Simulation summary

compound, space group, case, theory, result, observed
monoclinic ordered TiSi0.5Ge0.5, P2/m, -2.4% uniaxial strain parallel to [100], PET-OMat-S (machine-learned potential), lowest optical phonon at the zone centre (negative if imaginary) 94.38 cm⁻¹, -
monoclinic ScIn4GaN6, C2/m, -, MACE-MPA-0 (machine-learned potential), lowest optical phonon at the zone centre (negative if imaginary) 28.24 cm⁻¹, -
trigonal GaAlBN3, P3m1, -, PET-OMat-S (machine-learned potential), lowest optical phonon at the zone centre (negative if imaginary) 88.54 cm⁻¹, -
trigonal ordered Ga0.5Al0.5As0.5Sb0.5, P3m1, -, DFT (PBEsol), lowest optical phonon at the zone centre (negative if imaginary) 45.96 cm⁻¹, -
hexagonal tungsten disulphide, P63/mmc, "(0001) plane strained biaxially by +3%, remaining dimensions unchanged", PBE+D3(BJ), lowest optical phonon at the zone centre (negative if imaginary) 25.31 cm⁻¹; mean electronic relative permittivity 11.86; long-wavelength refractive index (mean over directions) 3.444, "unstrained WS2 (3R, R3m): electronic permittivity 6.8 (along c, 77 K, derived from reflectance at 0.83 um, liquid-nitrogen temperature); unstrained WS2 (P63/mmc): refractive index 3.75 (at 1550 nm, in the basal plane, spectroscopic ellipsometry)"
WMo2N3, P-3m1, -, PET-MAD-S 1.6 (machine-learned potential), lowest optical phonon at the zone centre (negative if imaginary) 72.83 cm⁻¹, -
hexagonal trititanium aluminide, P63/mmc, under +3.6% shear between [0001] and [1-100], PET-MAD-S 1.6 (machine-learned potential), lowest optical phonon at the zone centre (negative if imaginary) 136.8 cm⁻¹, -
cubic PdAl2, Fm-3m, -, PET-MAD-S 1.6 (machine-learned potential), lowest optical phonon at the zone centre (negative if imaginary) 233.2 cm⁻¹, -
cubic caesium antimonide, Fm-3m, "(110) plane strained biaxially by +2.4%, remaining dimensions unchanged", PET-OMAD-S (machine-learned potential), lowest optical phonon at the zone centre (negative if imaginary) 36.66 cm⁻¹, -
AgBiAsI, R3m, -, PBE+D3(BJ), lowest optical phonon at the zone centre (negative if imaginary) 52.75 cm⁻¹, -
tetra-auricupride (AuCu), -, -0.5% (001) biaxial strain, PET-OMat-S (machine-learned potential), lowest optical phonon at the zone centre (negative if imaginary) 144.9 cm⁻¹, -
alpha-quartz SiO2, P3121, "-3% biaxial strain in the (0001) plane, other dimensions held", DFT (PBEsol), lowest optical phonon at the zone centre (negative if imaginary) 133.7 cm⁻¹; mean electronic relative permittivity 2.570; long-wavelength refractive index (mean over directions) 1.603; birefringence (extraordinary less ordinary index) 0.019, "unstrained SiO2 (quartz, P3121): refractive index 1.553 (at 589.3 nm, 293 K), size of the birefringence 0.009 (amethyst quartz); unstrained SiO2 (α-quartz, P3121): electronic permittivity 2.4"
antifluorite dilithium telluride, -, -4.5% uniaxial strain parallel to [001], DFT (PBEsol), lowest optical phonon at the zone centre (negative if imaginary) 262.3 cm⁻¹; mean electronic relative permittivity 5.162; long-wavelength refractive index (mean over directions) 2.272; birefringence (extraordinary less ordinary index) -0.026, -
orthorhombic carbon, Fmmm, under +4.5% shear between [010] and [001], GFN1-xTB (tight binding), lowest optical phonon at the zone centre (negative if imaginary) 764.9 cm⁻¹, -
tetragonal ordered Ga0.75Al0.25, I4/mmm, pressurized to 4 GPa, DFT-LDA, lowest optical phonon at the zone centre (negative if imaginary) 78.13 cm⁻¹, -
monoclinic ordered Ga0.5Al0.5As0.75Sb0.25, Pm, fixed Ga2Al2P3Sb cell, MACE-MPA-0 (machine-learned potential), lowest optical phonon at the zone centre (negative if imaginary) 56.19 cm⁻¹, -